Computed values

compound & symmetry & system & theory & remark & result & experiment \\
\hline
CsCu$_{3}$S$_{2}$ & P$\bar{3}$m1, trigonal & -1.5% strain applied along the [1$\bar{1}$00] axis & PBE & - & cell volume per atom 28 Å3/atom & - \\
Al$_{2}$AsBN$_{4}$ & Cm, monoclinic & under 2 GPa pressure & PET-OMAD-S (machine-learned potential) & - & cell volume per atom 9 Å3/atom & - \\
sodium lanthanum titanate & I$\bar{4}$2m, tetragonal & - & PBE & - & computed VBM–CBM gap 2.0 eV & - \\
K4ZnAs2 & R-3m & - & PBEsol & - & cell volume per atom 36 Å3/atom & volume = 36.67 Å³/atom (293 K, diffraction) \\
CoCu$_{2}$Ni & Imm2, orthorhombic & +1.5% strain applied along the [001] axis & PBEsol & - & longest center-to-vertex distance in the Ni coordination polyhedron 2.516 angstrom; average transverse strain -0.478 % & - \\
CdClGaS$_{2}$ & P2/m, monoclinic & - & MACE-MPA-0 (machine-learned potential) & without LO-TO splitting & highest-frequency Γ mode without LO–TO splitting 356 1/cm & - \\
MgTe3 & P-421m & -1% biaxial strain in the (001) plane & PBEsol & - & lattice strain perpendicular to the (001) planes 0.955 % & - \\
TaWS2Se2 & P3m1 & -1.5% biaxial strain in the (0001) plane & PBE+D3(BJ) & - & cell volume per atom 19 Å3/atom & - \\
ordered Hf$_{0.5}$Ti$_{0.5}$Se$_{2}$ & Cmmm, orthorhombic & - & LAK & doubtful: it includes the strain energy of another functional's geometry & formation energy from the elements -1.2 eV per atom & - \\
ordered PtS$_{0.5}$Se$_{1.5}$ & P1, triclinic & - & optB88-vdW & doubtful: it relaxed to a cell whose proportions differ from the given one's by over 8% & cell volume per atom 21 Å3/atom & - \\
CGa$_{2}$S & R3m, rhombohedral & - & vdW-DF2 & - & CBM effective mass 0.10 m_e & - \\
C$_{3}$GeSi$_{3}$Sn & Cm, monoclinic & +2% strain applied along the [100] axis & PBEsol & - & a-axis lattice constant 6.923 angstrom; b-axis lattice constant 6.880 angstrom; length of lattice vector c 5.761 angstrom; volumetric mass density 4.624 g/cm3; average nearest-neighbor distance ⟨d$_{NN}$⟩ 2.002 angstrom; shortest Si–neighbor distance in the first coordination shell 1.914 angstrom & - \\
GeSn3O8 & P-4m2 & - & vdW-DF-cx & doubtful: it includes the strain energy of another functional's geometry & formation energy from the elements -1.7 eV per atom & - \\
CdMg$_{6}$O$_{8}$Zn & P4/mmm, tetragonal & +2% strain applied along the [001] axis & PBEsol & - & a-axis lattice constant 4.302 angstrom; length of lattice vector c 8.752 angstrom; volumetric mass density 4.630 g/cm3; average nearest-neighbor distance ⟨d$_{NN}$⟩ 2.123 angstrom; shortest O–neighbor distance in the first coordination shell 2.054 angstrom; longest center-to-vertex distance in the O coordination polyhedron 2.323 angstrom & - \\
Ge$_{2}$N$_{2}$O & Cmc2$_{1}$, orthorhombic & under uniaxial strain of -1.5% in the [001] direction, other dimensions fixed & r2SCAN & - & average nearest-neighbor distance ⟨d$_{NN}$⟩ 1.783 angstrom; shortest N–neighbor distance in the first coordination shell 1.816 angstrom; longest center-to-vertex distance in the N coordination polyhedron 1.831 angstrom & - \\
AuNaO & P4/mmm, tetragonal & - & WC & - & formation energy from the elements -0.7 eV per atom & - \\
O$_{6}$Si$_{2}$Ti & C222, orthorhombic & +2% (001) biaxial strain & PBE & - & computed VBM–CBM gap 4.1 eV & - \\
spinel cadmium chromium selenide & - & - & PET-OMat-S (machine-learned potential) & - & cell volume per atom 23 Å3/atom & volume = 22.12 Å³/atom (diffraction) \\
CdMgO$_{4}$Zn$_{2}$ & Ima2, orthorhombic & - & PBEsol+D3 & - & cell volume per atom 13 Å3/atom & - \\
CsCoTlF6 & Imma & - & PBE+U & - & magnetic moment per atom 0.0 μ_B/atom & - \\
MoReS$_{3}$Se & P3m1, trigonal & +3% strain applied along the [1$\bar{1}$00] axis & PBE+D3(BJ) & - & cell volume per atom 18 Å3/atom & - \\
arsenopyrite-type RuSSb & - & +1.5% strain applied along the [010] axis & GLLB-SC & - & CBM effective mass 1.55 m_e & - \\
Cd$_{4}$PbTe$_{5}$ & C2/m, monoclinic & - & SevenNet-l3i5 (machine-learned potential) & - & formation energy from the elements -0.3 eV per atom & - \\
wurtzite MgO & P63mc & - & B3LYP & - & computed E$_{g}$ (direct) 5.585 eV & MgO (Fm-3m): band gap = 7.8 eV (direct) \\
Bi$_{4}$GeTe$_{7}$ & P$\bar{3}$m1, trigonal & - & LDA & doubtful: it includes the strain energy of another functional's geometry & formation energy from the elements -0.2 eV per atom & formation enthalpy = -231.7 kJ/mol, or -0.2001 eV/atom (powder, 298 K, EMF of concentration cells) \\
PtCu & P3m1 & - & PBE & - & cell volume per atom 14 Å3/atom & - \\
cubic perovskite lanthanum aluminum oxide & - & +0.8% strain applied along the [111] axis & HSE06@PBE & - & computed VBM–CBM gap 5.1 eV & unstrained LaAlO3 (amorphous): band gap = 5.6 eV \\
Ge$_{2}$NiPd & Pmc2$_{1}$, orthorhombic & -4.5% equibiaxial strain in (001), other strain components zero & PBEsol & - & density of states within about 0.2 eV of the Fermi energy 0.269 states/eV per atom; energy relative to the unstrained structure 67.47 meV per atom; mean in-plane stress σ$_{∥}$ (positive = tensile) -18.40 GPa & - \\
titanium monosilicide & Cmmm, orthorhombic & - & PBEsol & - & softest optical mode frequency at q = 0 (negative if unstable) 147.4 1/cm & - \\
B$_{4}$N$_{3}$P & Pmm2, orthorhombic & - & GFN1-xTB (tight binding) & without LO-TO splitting & highest-frequency Γ mode without LO–TO splitting 1033 1/cm & - \\
cubic lead hafnate & Pm$\bar{3}$m, cubic & - & PBE & - & formation energy from the elements -2.5 eV per atom & - \\
AlHfInN$_{2}$Zr$_{3}$ & P3m1, trigonal & - & PBEsol & - & formation energy from the elements -1.2 eV per atom & - \\